PET-OMAD-S (machine-learned potential) run on ZrTi3Si3Ge (Pm) finished: ΔEf = -0.8 eV/atom
LDA+U run on K2SrC2O6 (R-3m, #166) finished: computed direct band gap = 3.790 eV
GW (G0W0 from LDA) run on hexagonal diamond Si (P63/mmc) finished: computed electronic band gap = 1.0 eV [measured: band gap 1.2 eV (4-layer polytype, optical transmission)]
revPBE run on titanium orthosilicate (Cmmm, #65) finished: CBM effective mass = 0.86 m₀
PET-OMat-S (machine-learned potential) run on ThInTe (P4/nmm, #129) (remark: without LO-TO splitting) finished: highest optical phonon frequency at Γ = 143 cm⁻¹
PBEsol run on Ni2Cu3Al2 (R3m, #160) finished: lattice constant a = 2.629 angstrom, cell length c = 41.78 angstrom, density = 7.212 g/cc, mean distance to the closest neighbouring atom = 2.465 angstrom, distance from aluminum to the closest atom in its first coordination shell = 2.431 angstrom, maximum distance from Al to its first-shell neighbors = 2.629 angstrom
r2SCAN run on KBiTi2O6 (Pmm2, #25) (remark: doubtful: it includes the strain energy of another functional's geometry) finished: ΔEf = -2.7 eV/atom
optB86b-vdW run on WMo3S8 (Pmm2), +1% biaxial strain in the (010) plane finished: harmonic average of the effective mass of holes over crystal directions = 0.718 m₀
PBE+D3(BJ) run on TaPtSe4 (C2/c, #15), uniaxially strained by +1.5% along [010] finished: maximum distance from Se to its first-shell neighbors = 2.668 angstrom, average transverse strain = -0.546 %
PET-MAD-S 1.6+D3(BJ) (machine-learned potential) run on Na4SnO4 (P-1), -1% uniaxial strain along [001] finished: mean atomic volume = 14 Å³ per atom [measured: unstrained Na4SnO4 (P-1): volume 15.05 Å³/atom (293 K, diffraction)]
PBE+D3 run on Al2AsSb (R3m, #160) finished: lowest optical-branch frequency at the BZ center (negative for an imaginary mode) = 60.32 cm⁻¹
PBEsol run on CaPbC2O6 (R-3, #148), using the CaCdC2O6 cell parameters finished: mean distance to the closest neighbouring atom = 1.495 angstrom, average distance from the Pb site to its 6 nearest neighbors = 2.465 angstrom
PBEsol run on Sr2HfMnO6 (P4/mmm) (remark: not the ground state) finished: mean atomic volume = 12 Å³ per atom
r2SCAN run on Ba3ZrTi2O9 (Pmm2), +2.4% biaxial strain in the (001) plane finished: CBM effective mass = 0.86 m₀
revPBE run on CuZr (Pm-3m, #221) finished: mean density of states in a window of roughly ±0.2 eV centred on EF = 1.431 states/eV per atom, avg. Fermi velocity vF = 2.861 10⁵ m/s, highest spin moment of any atom = 0.000 μ_B
LDA run on GaAlNSb (R3m, #160) finished: mean atomic volume = 18 Å³ per atom